First-principles data

tetragonal CaF2 (P4_2/mnm, #136) | DFT (LDA) | volume: 15.2 Å³ per atom [expt.: CaF2 (Fm-3m): volume 13.50 Å³/atom (100 K, diffraction)]
monoclinic CoAuSb4(110) slab (P2/m, #10), 12.7 Å thick film | DFT-PBE | calculated band gap: 0.00 eV
orthorhombic Sr2SbVO6 (Amm2, #38) | DFT-PBEsol | formation energy: -2.33 eV per atom
hexagonal KCaCO3F(11-20) slab (P-6m2, #187), 7.7 Å thick film | DFT-PBE | ionization potential: 5.68 eV